DFT results

| crystal | space group | case | method | remark | result | measured |
|---|---|---|---|---|---|---|
| tetragonal LaRu2SiAs | I4mm | at a pressure of 4 GPa | DFT-HSE06 | - | cell volume per atom 17.4 A^3/atom | - |
| orthorhombic Ta2PdSi2 | Immm | - | DFT (LDA) | - | cell volume per atom 14.7 A^3/atom | - |
| spinel Fe2PbO4 | - | - | MS2 | not the ground state | total magnetic moment per atom 0.29 Bohr magnetons per atom | - |
| rhombohedral AlSnS2 | R-3m | - | OFR2 | - | ΔHf -0.82 eV/atom | - |
| tetragonal Sr4SbBiO | I4mm | - | DFT-HSE06 | - | ΔHf -1.65 eV/atom | - |
| trigonal HfMoS3Te | P3m1 | - | HSE06+D3(BJ) | - | bulk modulus 54 GPa | - |
| MgCdO2 | C2/c | - | DFT-r2SCAN | without LO-TO splitting | highest optical phonon frequency at Γ 566 1/cm | - |
| cubic CuSnBi | F-43m | at a pressure of 4.5 GPa | HSE12 | - | calculated band gap 0.00 eV | - |
| trigonal ordered In0.25Al0.75N | P3m1 | at the lattice parameters of GaAl3N4 | DFT-HSE06 | - | calculated Eg^dir 2.973 eV | - |
| langasite-type Ca3Ga3Si2TaO14 | - | - | DFT-PBEsol | - | ΔHf -2.72 eV/atom | - |
| hexagonal NiGeN2 | P6_3/mmc | - | OFR2 | - | calculated band gap 0.00 eV | - |
| tetragonal LiBeAs | P4/nmm | (100) biaxial strain, ε = -3% | PET-OMat-S (machine-learned potential) | - | cell volume per atom 13.7 A^3/atom | unstrained LiBeAs (P4/nmm): volume = 14.57 Å³/atom (diffraction) |
| orthorhombic KNO2 | Amm2 | - | LAK | - | cell volume per atom 15.0 A^3/atom | KNO2 (Cm): volume = 18.41 Å³/atom (diffraction) |
| tetragonal ordered AlP0.8As0.2 | I-4 | at a pressure of 2 GPa | PET-OMat-S (machine-learned potential) | - | cell volume per atom 20.9 A^3/atom | - |
| tetragonal MoAl2Cu | P4/mmm | - | DFT-r2SCAN | - | ρλ figure of merit for c-axis transport 8.237 10⁻¹⁶ Ω m² | - |
| cubic NiGaSn | F-43m | - | vdW-DF3-opt1 | - | D(E) averaged from about 0.2 eV below to about 0.2 eV above EF 0.370 states/eV per atom; ⟨vF⟩ 8.904 10⁵ m/s | - |
| tetragonal ZnTl2Cl2 | I4/mmm | - | DFT-r2SCAN | - | ρ_calc 4.950 g/cm3; average nearest-neighbor distance 3.231 Å; a-axis length 5.238 Å; c-axis length 13.33 Å; mean distance d_avg of the 16 nearest atoms from the Zn site 4.192 Å | - |
| hexagonal CuTaSn | P6_3/mmc | - | PET-OMat-S (machine-learned potential) | - | lowest optical phonon frequency at Γ (imaginary shown as negative) 54.63 1/cm | - |
| Ba2ZnF6 | P-3m1 | -1.5% uniaxial strain along [0001] | DFT (LDA) | - | calculated Eg^dir 6.372 eV | - |
| hexagonal LuCuO2 | P6_3/mmc | - | DFT (LDA) | - | bulk modulus 148 GPa | - |
| trigonal Sc3Zn2Al | P-3m1 | - | DFT-r2SCAN | - | D(E) averaged from about 0.2 eV below to about 0.2 eV above EF 0.696 states/eV per atom | - |
| tetragonal Al3NAs2 | I-4m2 | (001) biaxial strain, ε = +1.5% | DFT-HSE06 | - | calculated band gap 1.21 eV | - |
| HfTiMnRh | P4mm | - | DFT-HSE06 | - | D(E) averaged from about 0.2 eV below to about 0.2 eV above EF 0.187 states/eV per atom; ⟨vF⟩ 4.464 10⁵ m/s; Hill shear modulus 103.5 GPa; E_VRH 263.7 GPa; C11 360.6 GPa; C12 111.2 GPa | - |
| monoclinic ordered BaSi0.5Ge0.5O3 | P2_1 | - | DFT-PBEsol | - | bulk modulus 58 GPa | - |
| rhombohedral CuInS2 | R3m | - | rSCAN | - | calculated band gap 0.00 eV | CuInS2 (chalcopyrite): band gap = 1.5 eV (direct, rounded value) |
| CdGaF6 | R-3 | - | PET-MAD-S 1.6 (machine-learned potential) | - | ΔHf -2.30 eV/atom | - |
| AlGa3P2Sb2 | C2 | - | DFT-HSE06 | - | cell volume per atom 24.3 A^3/atom | - |
| trigonal ordered In0.5Ga0.5Sb | P3m1 | - | PET-OMAD-S (machine-learned potential) | - | C44 18.46 GPa; Poisson's ratio from the Hill-averaged bulk and shear moduli 0.293; empirical Vickers hardness estimate 3.161 GPa; longitudinal acoustic velocity (polycrystalline average) 3.565 km s⁻¹; shear sound speed (polycrystalline) 1.927 km s⁻¹; Debye temperature ΘD from the average sound velocity 202.7 K | - |
| Ba4B2O6BrCl | P3m1 | - | r2SCAN+D3(BJ)-ATM | without LO-TO splitting | highest optical phonon frequency at Γ 1218 1/cm | - |
| rhombohedral GeSb2S4 | R-3m | biaxially strained by -3% in the (0001) plane, cell otherwise fixed | rVV10 | - | lowest optical phonon frequency at Γ (imaginary shown as negative) 43.20 1/cm | - |
| tetragonal W2VSi2 | P4/mbm | - | r2SCAN+SOC | - | cell volume per atom 13.9 A^3/atom | - |
| hexagonal Ni3Sn | P6_3/mmc | (0001) biaxial strain, ε = +1.6% | DFT-r2SCAN | - | D(E) averaged from about 0.2 eV below to about 0.2 eV above EF 0.605 states/eV per atom; strain energy 6.413 meV/atom; mean biaxial stress (tension positive) 4.893 GPa | - |